- Cr2CoGe (space group F-43m): SevenNet-0 (machine-learned potential) volume 12 Å³/atom
- YScTl2S4 (space group P2/m): HSE06 volume 25 Å³/atom
- cubic CdTe: r2SCAN volume 35 Å³/atom; vs experiment: volume = 34.01 Å³/atom (diffraction)
- CrOs3Al2 (space group Cmmm): SevenNet-0 (machine-learned potential) volume 14 Å³/atom